Crystal & Space group & System & Functional & Result & experimental value \\
\hline
ordered Zr0.5Ti0.5Si & Pmmm & at 12 GPa & DFT-r2SCAN & lattice parameter along the a axis 3.723 Å; b-axis lattice constant 3.827 Å; unit-cell parameter c 4.191 Å; density 5.431 g/cm3; average nearest-neighbor distance 2.669 Å; shortest Ti–neighbor distance in the first coordination shell 2.669 Å & - \\
TaVMoO8 & Cm & - & DFT-r2SCAN & lattice parameter along the a axis 19.86 Å; b-axis lattice constant 3.735 Å; unit-cell parameter c 3.957 Å; density 5.157 g/cm3; average nearest-neighbor distance 1.780 Å; angle between the a and c axes of the conventional cell 90.36 degrees & - \\
Fe3TlTe3 & P63/m & - & DFT-PBE & lattice parameter along the a axis 9.464 Å; unit-cell parameter c 4.249 Å; density 7.606 g/cm3; average nearest-neighbor distance 2.713 Å & a = 9.35, c = 4.223 Å (diffraction) \\
LiHTa2O6 & R3 & - & DFT-PBE & lattice parameter along the a axis 4.900 Å; unit-cell parameter c 14.26 Å; density 7.827 g/cm3; average nearest-neighbor distance 1.774 Å; shortest H–neighbor distance in the first coordination shell 1.566 Å; distance from H to its farthest first-shell neighbor 1.566 Å & - \\
BiSbTe3 & - & two-dimensional crystal & DFT-PBE & lattice parameter along the a axis 4.368 Å; b-axis lattice constant 7.583 Å; average nearest-neighbor distance 3.066 Å; thickness excluding van der Waals radii 7.531 Å & - \\
Au3Ag4In5 & P3m1 & -0.5% biaxial strain in the (0001) plane & PBE+D3(BJ) & lattice parameter along the a axis 3.071 Å; unit-cell parameter c 29.62 Å; density 10.96 g/cm3; average nearest-neighbor distance 2.928 Å; shortest Ag–neighbor distance in the first coordination shell 2.834 Å; distance from Ag to its farthest first-shell neighbor 3.071 Å & - \\
LiMnPO4 & I-4 & - & DFT-PBEsol & lattice parameter along the a axis 4.829 Å; unit-cell parameter c 7.447 Å; density 3.000 g/cm3; average nearest-neighbor distance 1.684 Å & LiMnPO4 (lithiophilite, Pnma): density 3.34 g/cm³ (printed as specific gravity) \\
Mo2SeTe3 & P3m1 & -1.5% biaxial strain in the (0001) plane & PBE+D3(BJ) & lattice parameter along the a axis 3.388 Å; unit-cell parameter c 13.53 Å; density 8.066 g/cm3; average nearest-neighbor distance 2.648 Å; shortest Se–neighbor distance in the first coordination shell 2.541 Å; distance from Se to its farthest first-shell neighbor 2.541 Å & - \\
Cu2FeInF7 & Imma & - & PBE+U & lattice parameter along the a axis 7.818 Å; b-axis lattice constant 10.98 Å; unit-cell parameter c 7.252 Å & - \\
MgZn2SeTe2 & Imm2 & -2.4% biaxial strain in the (001) plane & DFT-PBEsol & lattice parameter along the a axis 4.151 Å; b-axis lattice constant 4.184 Å; unit-cell parameter c 18.64 Å; density 5.019 g/cm3; average nearest-neighbor distance 2.557 Å; shortest Te–neighbor distance in the first coordination shell 2.601 Å & - \\
MgZnMn3O8 & P63mc & - & PBE+U & lattice parameter along the a axis 5.845 Å; unit-cell parameter c 9.344 Å & - \\
NdZn2Ge2 & I4/mmm & at 0.5 GPa & DFT-PBE & lattice parameter along the a axis 4.166 Å; unit-cell parameter c 11.30 Å; density 7.114 g/cm3; average nearest-neighbor distance 2.711 Å; average distance from the Nd site to its 16 nearest neighbors 3.364 Å & - \\
ordered CoNiSi0.5Ge0.5 & P-6m2 & at 6 GPa & DFT-PBE & lattice parameter along the a axis 3.930 Å; unit-cell parameter c 4.934 Å; density 8.456 g/cm3; average nearest-neighbor distance 2.321 Å; shortest Co–neighbor distance in the first coordination shell 2.269 Å; distance from Co to its farthest first-shell neighbor 2.592 Å & - \\
CuAu-ordered GaAs0.5Sb0.5 & P-4m2 & - & DFT-PBE & lattice parameter along the a axis 4.237 Å; unit-cell parameter c 5.988 Å; density 5.193 g/cm3; average nearest-neighbor distance 2.566 Å & - \\
TaNi3Cu3Ga & Pmmm & - & DFT-PBEsol & lattice parameter along the a axis 3.678 Å; b-axis lattice constant 3.851 Å; unit-cell parameter c 6.781 Å; density 10.67 g/cm3; average nearest-neighbor distance 2.487 Å; shortest Ga–neighbor distance in the first coordination shell 2.480 Å & - \\
SnHgSeTe & Pm & +1.6% biaxial strain in the (100) plane & rVV10 & lattice parameter along the a axis 4.265 Å; b-axis lattice constant 4.399 Å; unit-cell parameter c 12.73 Å; density 7.311 g/cm3; average nearest-neighbor distance 2.943 Å; shortest Te–neighbor distance in the first coordination shell 3.028 Å & - \\
CdAlGaS4 & I-4 & - & DFT-PBEsol & lattice parameter along the a axis 5.532 Å; unit-cell parameter c 10.16 Å; density 3.604 g/cm3; average nearest-neighbor distance 2.308 Å & - \\
Co2Al5 & C2/m & - & DFT (LDA) & lattice parameter along the a axis 11.64 Å; b-axis lattice constant 2.670 Å; unit-cell parameter c 6.226 Å; density 4.545 g/cm3; average nearest-neighbor distance 2.451 Å; angle between the a and c axes of the conventional cell 107.3 degrees & Co2Al5 (P63/mmc): density 4.329 g/cm³ (X-ray) \\
ordered AlP0.5As0.5 & P3m1 & -2% biaxial strain in the (0001) plane & DFT (LDA) & lattice parameter along the a axis 3.833 Å; unit-cell parameter c 19.37 Å; density 3.232 g/cm3; average nearest-neighbor distance 2.361 Å; shortest Al–neighbor distance in the first coordination shell 2.348 Å; distance from Al to its farthest first-shell neighbor 2.428 Å & - \\
cubic perovskite YAlO3 & Pm-3m & - & DFT-PBE & lattice parameter along the a axis 3.713 Å; density 5.317 g/cm3; average nearest-neighbor distance 2.010 Å; d_min(Al–any atom) 1.856 Å & YAlO3 (orthorhombic, Pnma): density 5.35 g/cm³ (single crystal, undoped) \\
YCo3AlSi & P63/mmc & - & DFT-PBE & lattice parameter along the a axis 5.223 Å; unit-cell parameter c 7.183 Å; density 6.277 g/cm3; average nearest-neighbor distance 2.457 Å & - \\
AgAlTe2 & I-42d & - & DFT-PBEsol & lattice parameter along the a axis 6.273 Å; unit-cell parameter c 12.11 Å; density 5.436 g/cm3; average nearest-neighbor distance 2.659 Å & a = 6.29, c = 11.83 Å (chalcopyrite) \\
InGa2AlO6 & R3 & - & DFT-PBEsol & lattice parameter along the a axis 5.078 Å; unit-cell parameter c 13.64 Å; density 6.169 g/cm3; average nearest-neighbor distance 1.936 Å & - \\
AuAlCr4S8 & F-43m & no spin & DFT-PBE & lattice parameter along the a axis 9.872 Å; density 4.753 g/cm3; average nearest-neighbor distance 2.242 Å & - \\
Ti2Mo3Ni & Cm & - & DFT-PBE & lattice parameter along the a axis 9.275 Å; b-axis lattice constant 2.652 Å; unit-cell parameter c 8.454 Å; density 7.996 g/cm3; average nearest-neighbor distance 2.629 Å; angle between the a and c axes of the conventional cell 118.0 degrees & - \\
MgSnPbBr6 & P312 & at 4 GPa & DFT-PBEsol & lattice parameter along the a axis 6.899 Å; unit-cell parameter c 6.162 Å; density 5.423 g/cm3; average nearest-neighbor distance 2.671 Å; shortest Pb–neighbor distance in the first coordination shell 2.928 Å; distance from Pb to its farthest first-shell neighbor 2.928 Å & - \\
Bi2FeAlO6 & P4/mmm & at 1.5 GPa & DFT-PBEsol & lattice parameter along the a axis 3.749 Å; unit-cell parameter c 7.571 Å; density 9.311 g/cm3; average nearest-neighbor distance 2.031 Å; shortest O–neighbor distance in the first coordination shell 1.875 Å; distance from O to its farthest first-shell neighbor 1.905 Å & - \\
BaPbSn2O6 & Amm2 & +3% biaxial strain in the (001) plane & DFT-PBE & lattice parameter along the a axis 8.571 Å; b-axis lattice constant 6.062 Å; unit-cell parameter c 5.820 Å; density 7.446 g/cm3; average nearest-neighbor distance 2.210 Å; shortest Ba–neighbor distance in the first coordination shell 2.908 Å & - \\
Ru7Rh3 & P-6m2 & - & DFT-PBEsol & lattice parameter along the a axis 2.694 Å; unit-cell parameter c 21.33 Å; density 12.59 g/cm3; average nearest-neighbor distance 2.630 Å & - \\
Fe3GaO6 & R3 & - & DFT-PBE & lattice parameter along the a axis 5.047 Å; unit-cell parameter c 13.82 Å; density 5.444 g/cm3; average nearest-neighbor distance 1.938 Å; shortest Fe–neighbor distance in the first coordination shell 1.926 Å; distance from Fe to its farthest first-shell neighbor 2.167 Å & - \\
MoCl6 & Im-3m & - & r2SCAN+rVV10 & lattice parameter along the a axis 7.780 Å; density 2.177 g/cm3; average nearest-neighbor distance 2.290 Å & - \\
TaVN2 & P-6m2 & - & DFT-PBE & lattice parameter along the a axis 2.869 Å; unit-cell parameter c 5.545 Å; density 10.92 g/cm3; average nearest-neighbor distance 2.136 Å; shortest Ta–neighbor distance in the first coordination shell 2.210 Å; distance from Ta to its farthest first-shell neighbor 2.210 Å & - \\